DFT results

NbTiS4 in P-6m2 by PBE+D3(BJ) => elastic tensor component C33 60.01 GPa, elastic tensor component C44 3.71 GPa, Poisson's ratio (Voigt–Reuss–Hill average) 0.327
Pb3Si2C in I-4m2 by GGA-PBE => elastic tensor component C33 75.23 GPa, elastic tensor component C44 34.76 GPa, Poisson's ratio (Voigt–Reuss–Hill average) 0.268, aggregate compressional wave velocity V_P 3.469 km/s, speed of sound (shear waves, polycrystal) 1.953 km/s, Debye temperature Θ_D from the average sound velocity 216.4 K
wurtzite CuCl by GFN1-xTB (tight binding) => elastic tensor component C33 87.26 GPa, elastic tensor component C44 10.57 GPa, Poisson's ratio (Voigt–Reuss–Hill average) 0.403, aggregate compressional wave velocity V_P 4.388 km/s, speed of sound (shear waves, polycrystal) 1.770 km/s, Debye temperature Θ_D from the average sound velocity 216.6 K [observed: CuCl (F-43m): Debye temperature 180 K (from elastic constants, from measured elastic constants with the piezoelectric term); CuCl (zincblende, F-43m): Poisson's ratio 0.396 (Hill average from single-crystal stiffnesses, ultrasonic pulse), longitudinal speed of sound 3.512 km/s (Hill average from single-crystal stiffnesses, ultrasonic pulse), transverse speed of sound 1.456 km/s (Hill average from single-crystal stiffnesses, ultrasonic pulse)]
La2Au2MgSn in P3m1 by GGA-PBE => elastic tensor component C33 53.86 GPa, elastic tensor component C44 22.09 GPa, Poisson's ratio (Voigt–Reuss–Hill average) 0.373, aggregate compressional wave velocity V_P 2.980 km/s, speed of sound (shear waves, polycrystal) 1.342 km/s, Debye temperature Θ_D from the average sound velocity 150.7 K
AuCd in P-6m2 by GGA-PBE => elastic tensor component C33 155.3 GPa, elastic tensor component C44 36.72 GPa, Poisson's ratio (Voigt–Reuss–Hill average) 0.402, aggregate compressional wave velocity V_P 2.805 km/s, speed of sound (shear waves, polycrystal) 1.137 km/s, Debye temperature Θ_D from the average sound velocity 141.9 K
Sc2InBN4 in P4/mmm by GGA-PBEsol => elastic tensor component C33 244.4 GPa, elastic tensor component C44 65.47 GPa
ordered W0.5Mo0.5N in R3 by GGA-PBEsol => elastic tensor component C33 823.2 GPa, elastic tensor component C44 304.4 GPa
In2AlSb3 in I-4m2 by GGA-PBEsol => elastic tensor component C33 66.01 GPa, elastic tensor component C44 29.96 GPa, Poisson's ratio (Voigt–Reuss–Hill average) 0.285, Vickers hardness H_V from an empirical formula 3.509 GPa, aggregate compressional wave velocity V_P 3.833 km/s, speed of sound (shear waves, polycrystal) 2.103 km/s
ordered Sc0.5Al0.5N in P4/mmm by DFT-LDA => elastic tensor component C33 428.0 GPa, elastic tensor component C44 212.9 GPa
GaAlP2 in R3m by GGA-PBEsol => elastic tensor component C33 182.3 GPa, elastic tensor component C44 39.36 GPa
rhombohedral LaAlO3 in R-3c by GGA-PBE => elastic tensor component C33 378.0 GPa, elastic tensor component C44 92.10 GPa, Poisson's ratio (Voigt–Reuss–Hill average) 0.344, aggregate compressional wave velocity V_P 6.439 km/s, speed of sound (shear waves, polycrystal) 3.141 km/s, Debye temperature Θ_D from the average sound velocity 470.3 K [observed: C33 411 GPa (Brillouin scattering and ultrasound), C44 121 GPa (Brillouin scattering and ultrasound)]
NbVN2 in P-6 by GGA-PBEsol => elastic tensor component C33 847.4 GPa, elastic tensor component C44 243.8 GPa
BeTeO4 in I-4 by LAK => elastic tensor component C33 49.04 GPa, elastic tensor component C44 19.06 GPa, Poisson's ratio (Voigt–Reuss–Hill average) 0.205, aggregate compressional wave velocity V_P 3.643 km/s, speed of sound (shear waves, polycrystal) 2.220 km/s, Debye temperature Θ_D from the average sound velocity 296.8 K
TiSi5N8 in I-4 by DFT-LDA => elastic tensor component C33 309.9 GPa, elastic tensor component C44 153.5 GPa, Poisson's ratio (Voigt–Reuss–Hill average) 0.322
ThZn2 in P6/mmm by GGA-PBEsol => elastic tensor component C33 87.92 GPa, elastic tensor component C44 42.46 GPa, Poisson's ratio (Voigt–Reuss–Hill average) 0.298, aggregate compressional wave velocity V_P 3.771 km/s, speed of sound (shear waves, polycrystal) 2.021 km/s, Debye temperature Θ_D from the average sound velocity 245.1 K
TaN in P63/mmc by r²SCAN => elastic tensor component C33 832.7 GPa, elastic tensor component C44 279.7 GPa, Poisson's ratio (Voigt–Reuss–Hill average) 0.252, aggregate compressional wave velocity V_P 6.450 km/s, speed of sound (shear waves, polycrystal) 3.715 km/s, Debye temperature Θ_D from the average sound velocity 555.6 K
wurtzite GaAs in P63mc by DFT-LDA => elastic tensor component C33 161.8 GPa, elastic tensor component C44 36.74 GPa
w-BN by GGA-PBEsol => elastic tensor component C33 1047 GPa, elastic tensor component C44 333.0 GPa, Poisson's ratio (Voigt–Reuss–Hill average) 0.123, Vickers hardness H_V from an empirical formula 58.72 GPa, aggregate compressional wave velocity V_P 16.06 km/s, speed of sound (shear waves, polycrystal) 10.53 km/s [observed: Knoop hardness 3400 kgf/mm² (wurtzite), longitudinal speed of sound 16000 m/s, or 16 km/s (wurtzite, orientational average, inelastic X-ray scattering), transverse speed of sound 11450 m/s (wurtzite, orientational average, inelastic X-ray scattering); BN (cubic, F-43m): Poisson's ratio 0.15]
anti-K2NiF4-type Ca4Sb2O, on the lattice of Ca4Bi2O by GGA-PBEsol => elastic tensor component C33 79.74 GPa, elastic tensor component C44 28.64 GPa, Poisson's ratio (Voigt–Reuss–Hill average) 0.209, aggregate compressional wave velocity V_P 4.803 km/s, speed of sound (shear waves, polycrystal) 2.913 km/s, Debye temperature Θ_D from the average sound velocity 324.6 K
alpha-Mg3Bi2 by r²SCAN => elastic tensor component C33 77.75 GPa, elastic tensor component C44 14.04 GPa, Poisson's ratio (Voigt–Reuss–Hill average) 0.318, aggregate compressional wave velocity V_P 3.297 km/s, speed of sound (shear waves, polycrystal) 1.703 km/s, Debye temperature Θ_D from the average sound velocity 187.2 K [observed: longitudinal speed of sound 3.12 km/s (polycrystal, resonant ultrasound spectroscopy), transverse speed of sound 1.522 km/s (polycrystal, resonant ultrasound spectroscopy), Debye temperature 175 K (single crystal, calorimetric, T^3 term of low-temperature heat capacity)]
wurtzite CdTe in P63mc, started as wurtzite by GGA-PBE => elastic tensor component C33 63.48 GPa, elastic tensor component C44 11.33 GPa, Poisson's ratio (Voigt–Reuss–Hill average) 0.333, aggregate compressional wave velocity V_P 3.105 km/s, speed of sound (shear waves, polycrystal) 1.554 km/s, Debye temperature Θ_D from the average sound velocity 157.3 K [observed: CdTe (F-43m): Poisson's ratio 0.4; CdTe (cubic, F-43m): Debye temperature 160 K; CdTe (zincblende, F-43m): longitudinal speed of sound 3.4 km/s (300 K), transverse speed of sound 1.7 km/s (300 K)]
Y4Se3 in R-3m by r²SCAN => elastic tensor component C33 112.2 GPa, elastic tensor component C44 47.31 GPa, Poisson's ratio (Voigt–Reuss–Hill average) 0.272, aggregate compressional wave velocity V_P 4.740 km/s, speed of sound (shear waves, polycrystal) 2.655 km/s, Debye temperature Θ_D from the average sound velocity 297.3 K
1T-SnSSe by PBE+D3(BJ) => elastic tensor component C33 31.68 GPa, elastic tensor component C44 10.86 GPa
Ga2PAs in P-4m2, on the lattice of Al2PAs by GGA-PBE => elastic tensor component C33 112.5 GPa, elastic tensor component C44 57.31 GPa, Poisson's ratio (Voigt–Reuss–Hill average) 0.230, aggregate compressional wave velocity V_P 5.337 km/s, speed of sound (shear waves, polycrystal) 3.159 km/s, Debye temperature Θ_D from the average sound velocity 370.9 K